First-principles data

compound & symmetry & case & method & remark & result & measured \\
\hline
ZrMn$_6$GaSn$_5$ & P$\bar{6}$m2, #187 & - & HSE06 & - & density of states within about 0.4 eV of the Fermi energy 0.327 states/eV per atom; spin polarization near E$_F$ -18.86 %; largest on-site spin moment 4.150 Bohr magnetons & - \\
TiCo2P2 & I4/mmm & - & PBEsol & - & lowest zone-centre optic mode frequency (negative when imaginary) 140.0 cm^-1 & - \\
Sc$_2$Se$_2$S & R3m, #160 & - & rev-vdW-DF2 & - & lowest zone-centre optic mode frequency (negative when imaginary) 73.18 cm^-1 & - \\
ScCr$_2$AlO$_6$ & R3, #146 & +1.6% uniaxial deformation along [0001] & M06 & - & total magnetic moment per atom 0.60 μB/atom & - \\
TiWCSi & R3m, #160 & - & SOGGA11 & - & formation enthalpy -0.46 eV/atom & - \\
SrNi$_3$O$_4$ & Cmmm, #65 & using the SrCu$_3$O$_4$ cell parameters & r2SCAN+rVV10 & - & total magnetic moment per atom 0.25 μB/atom & - \\
Sn4GeSi3 & Cm & - & LAK & - & density of states within about 0.2 eV of the Fermi energy 0.016 states/eV per atom & - \\
Cd$_4$ZnS$_3$Te$_2$ & Cm, #8 & - & LDA & - & calculated E$_{gap}$ 0.46 eV & - \\
NaScAg2Cl6 & R3 & at 6 GPa & HSE06 & - & calculated E$_{gap}$ 4.58 eV & - \\
Ga2Se2Te & I41md & -0.5% biaxial strain in the (100) plane & PBEsol & doubtful & m$_e$* 0.34 m0 & - \\
MoZr2Se3Te3 & P3m1 & - & SG4 & - & density of states within about 0.2 eV of the Fermi energy 0.315 states/eV per atom & - \\
TiPt$_5$P & P4/mmm, #123 & - & PET-OMat-S (machine-learned potential) & - & lowest zone-centre optic mode frequency (negative when imaginary) 72.81 cm^-1 & - \\
Al2Y3 & P4/mmm & at 6 GPa & HSE06 & - & calculated E$_{gap}$ 0.00 eV & - \\
W$_2$CoIr & Pmma, #51 & biaxial ε$_∥$ = -1.5%, (010) plane & r2SCAN & - & volume 13.7 A^3/atom & - \\
Ni$_3$Au$_2$Ga$_2$ & C2/m, #12 & using the Pd$_3$Au$_2$Ga$_2$ cell parameters & PBEsol & - & calculated E$_{gap}$ 0.00 eV & - \\
Sn2PtS6 & P-3m1 & - & rev-vdW-DF2 & - & m$_e$* 0.42 m0 & - \\
Bi$_{12}$HfO$_{20}$ & I23, #197 & - & r2SCAN & - & hole effective mass (harmonic mean over directions) 0.936 m0 & - \\
ScCr$_2$Ge$_2$ & I4/mmm, #139 & biaxially strained by -1.5% in the (001) plane, cell otherwise fixed & PET-OMat-S (machine-learned potential) & - & strain energy 5.756 meV per atom; mean in-plane stress σ$_∥$ (positive = tensile) -3.890 GPa & - \\
Ir8Li3MgGe4 & I4/mmm & - & PET-OMAD-S (machine-learned potential) & - & G$_{Hill}$ 87.63 GPa; modulus of elasticity (Hill average) 226.8 GPa; elastic tensor component C$_{11}$ 329.9 GPa; elastic tensor component C$_{12}$ 144.5 GPa; elastic tensor component C$_{13}$ 111.2 GPa; elastic tensor component C$_{33}$ 273.6 GPa & - \\
VMnAl2 & P4/mmm & - & LDA & - & formation enthalpy -0.18 eV/atom & - \\
indium bismuthide (InBi) & P$\bar{6}$m2, #187 & - & HISS+SOC & - & calculated E$_{gap}$ 0.00 eV & - \\
Sb$_4$MnSe$_8$ & R$\bar{3}$m, #166 & biaxial ε$_∥$ = +2.4%, (0001) plane & PBEsol+SOC & - & density of states within about 0.4 eV of the Fermi energy 0.419 states/eV per atom; largest on-site spin moment 3.741 Bohr magnetons; maximum absolute m$_{orb}$ over all atomic sites 0.029 Bohr magnetons & - \\
Hf3Zr2In3 & Immm & on the lattice of Hf3Ti2In3 & SOGGA & - & calculated E$_{gap}$ 0.00 eV & - \\
SrPtMnGe$_2$ & I$\bar{4}$m2, #119 & - & SCAN & doubtful: it includes the strain energy of another functional's geometry & formation enthalpy -0.76 eV/atom & - \\
Rb$_2$LiCrI$_6$ & P$\bar{3}$m1, #164 & - & HSE06 & - & calculated E$_{gap}$ 1.90 eV & - \\
A15 Nb3Pt & Pm-3n & -3% biaxial strain in the (110) plane & r2SCAN & - & volume 16.8 A^3/atom & unstrained Nb3Pt (Pm-3n): volume 17.16 Å³/atom (diffraction) \\
InGaP$_2$ & P3m1, #156 & - & vdW-DF2 & - & formation enthalpy -0.28 eV/atom & - \\
TiCoBi & F$\bar{4}$3m, #216 & - & LDA & - & hole effective mass (harmonic mean over directions) 0.673 m0; G$_{Hill}$ 64.31 GPa; modulus of elasticity (Hill average) 168.9 GPa; elastic tensor component C$_{11}$ 267.9 GPa; elastic tensor component C$_{12}$ 91.77 GPa & - \\
Ge2HfZrO6 & Pm & - & LDA & - & calculated E$_{gap}$ 3.45 eV & - \\
Hf$_4$Pt$_3$Co & Pm, #6 & - & SevenNet-0 (machine-learned potential) & - & formation enthalpy -0.94 eV/atom & - \\
KAu2P & I-42d & - & MACE-MPA-0 (machine-learned potential) & doubtful; without LO-TO splitting & top zone-centre optical mode 432 cm^-1 & - \\
MgZnPbTiO6 & R3 & - & LDA & - & calculated E$_{gap}$ 1.75 eV & - \\